| crystal | symmetry | case | method | theoretical smallest direct gap [eV] | measured |
|---|---|---|---|---|---|
| gamma-Si3N4 | - | - | HSE06@PBE | 4.688 | band gap 5.05 eV (γ, spinel) |
| InGaS2 | R3m | - | r2SCAN+rVV10 | 1.341 | - |
| cubic BAs | F-43m | - | GW (G0W0@PBEsol) | 4.100 | smallest direct gap 4.12 eV (298 K, ellipsometry) |
| Hf1 O8 Zr3 | Pmm2 | ε_[001] = -1.2%, uniaxial | HSE06@PBE | 6.166 | - |
| LiTaO3 | R-3c | - | AM05 | 3.277 | LiTaO3 (R3c): smallest direct gap 4.9 eV (298 K) |
| S2 Sc2 Se1 | I-4m2 | under 6 GPa pressure | PBE0 | 1.802 | - |
| Al1 K1 O6 Zr2 | Amm2 | - | r²SCAN | 3.911 | - |
| As1 Ga1 In1 P1 | Pmm2 | - | PBE+SOC | 0.321 | - |
| hexagonal WSi2 | P6222 | +2% biaxial strain in the (11-20) plane | r2SCAN+rVV10 | 0.761 | - |
| Pb2 S1 Se1 | P-4m2 | - | HSE06 | 1.413 | PbS0.5Se0.5 (alloy, Fm-3m): band gap 0.33 eV (300 K) |
| Al1 Cu1 Te2 | P3m1 | (0001) biaxial strain, ε = -1% | PBE0 | 0.773 | unstrained Al1 Cu1 Te2 (I-42d): band gap 2.06 eV |
| cubic double perovskite Ba2BiTaO6 | - | - | SCAN | 3.002 | Ba2BiTaO6 (R-3): band gap 3.2 eV (film, 40 nm, optical absorption) |